First-principles data

According to DFT-PBE, Mg2Ag3In3 [P-6m2] (+1.2% biaxial strain in the (0001) plane) has a strain along the (0001) plane normal of -1.000 %.
According to HSE06@PBE, Ga4Br7 [R-3m, No. 166] has a calculated band gap of 2.87 eV.
At the SCAN level, Pt2Co3AgAl6 [P-3m1, No. 164] shows a density of electronic states g(E) within roughly 0.4 eV on either side of the Fermi level of 0.215 states/eV per atom, a spin polarisation near the Fermi level of 7.92 % and a max. atomic spin moment m_s of 1.493 μ_B.
At the DFT-PBE level, HfZr3O8 [Amm2, No. 38] shows a length of lattice vector a of 3.615 angstrom, a b-axis lattice constant of 7.227 angstrom, a c-axis length of 10.54 angstrom, a volumetric mass density of 7.000 g cm⁻³ and a mean distance to the closest neighbouring atom of 2.074 angstrom.
According to RPBE, PdAu2Sn [F-43m] has a density of electronic states g(E) within roughly 0.2 eV on either side of the Fermi level of 0.354 states/eV per atom and an average band velocity magnitude at E_F of 8.902 10⁵ m/s.
At the PBE+D3 level, Ga3AlP4 [Amm2, No. 38] (at 6 GPa) shows a harmonic mean of the directional hole effective masses of 0.252 m₀.
At the DFT (LDA) level, rutile NiF2 (+2% biaxial strain in the (001) plane) (remark: doubtful) shows a strain energy E_s of 3.475 meV atom⁻¹ and a direction-averaged in-plane stress σ_ip (positive for tension) of 2.743 GPa.
At the DFT-PBE level, Ba3CdF8 [Pm-3m, No. 221] shows a Hill-averaged Poisson ratio of 0.408, a longitudinal sound speed in the polycrystalline material of 3.922 km/s, an aggregate shear-wave velocity V_S of 1.545 km/s and a Debye temperature from elastic constants of 197.2 K.
At the DFT-PBE level, TaCoAs [Pnma, No. 62] shows a length of lattice vector a of 6.280 angstrom, a b-axis lattice constant of 3.746 angstrom and a c-axis length of 7.164 angstrom.
At the RPBE level, zinc-blende GaP [F-43m, No. 216] shows a formation energy per atom of -0.41 eV/atom. In the lab, it shows a formation enthalpy of -100.4 kJ/mol (zincblende, 298.15 K).
According to DFT-PBEsol, Fe3Co6InAl2 [Immm, No. 71] has a magnetic moment per atom of 1.25 Bohr magnetons per atom.
At the GFN1-xTB (tight binding) level, Sn5Si7 [Cm, No. 8] shows a cell volume per atom of 25.9 Å³/atom.
According to DFT-PBE, Ga2AlSb3 [Imm2, No. 44] (+2% uniaxial strain along [100]) (remark: doubtful: the gap is so narrow that the bands may be crossed or inverted) has a calculated band gap of 0.08 eV.
At the HSEsol level, anatase-type ZrO2 [I41/amd] shows a calculated lowest direct bandgap of 5.773 eV. When ZrO2 (monoclinic, P21/c) is measured, the smallest direct gap is 5.3 eV (electron energy loss spectroscopy).
At the HSE06@PBE level, GeSi5N8 [Pm, No. 6] (+2% biaxial strain in the (001) plane, other dimensions held) shows a calculated band gap of 5.18 eV.
According to DFT-PBE, Sn3Ge2Si9 [R3m, No. 160] has a length of lattice vector a of 4.039 angstrom, a c-axis length of 70.58 angstrom, a volumetric mass density of 3.768 g cm⁻³ and a mean distance to the closest neighbouring atom of 2.450 angstrom.
At the EAM (force field) level, MoFe [Cmme, No. 67] (-1% uniaxial strain along [100]) shows a strain energy E_s of 0.976 meV atom⁻¹ and a uniaxial stress (+ tensile, − compressive) of -2.247 GPa.
At the DFT (LDA) level, LiErSe2 [R-3m, No. 166] (-1.2% biaxial strain in the (0001) plane) shows a magnetic moment per atom of 0.73 Bohr magnetons per atom.
At the SevenNet-0 (machine-learned potential) level, CsNaBeF4 [P63] (remark: without LO-TO splitting) shows a highest Γ-point phonon frequency of 810 cm⁻¹.
According to DFT-PBEsol, Al3PAs2 [P3m1] has a formation energy per atom of -0.47 eV/atom.
At the DFT-PBEsol level, MgMnF4 [Cmmm, No. 65] shows a compression modulus of 99 GPa.
According to PBE+U, CuVGe2O6 [C2/c, No. 15] has a formation energy per atom of -1.91 eV/atom.
According to PBE+D3(BJ), CaSi [P63/mmc, No. 194] has a cell volume per atom of 24.0 Å³/atom. As measured, CaSi (Cmcm) has a volume of 24.22 Å³/atom (diffraction).
At the DFT-PBE level, ZrTa [Cmmm, No. 65] shows a cell volume per atom of 20.2 Å³/atom.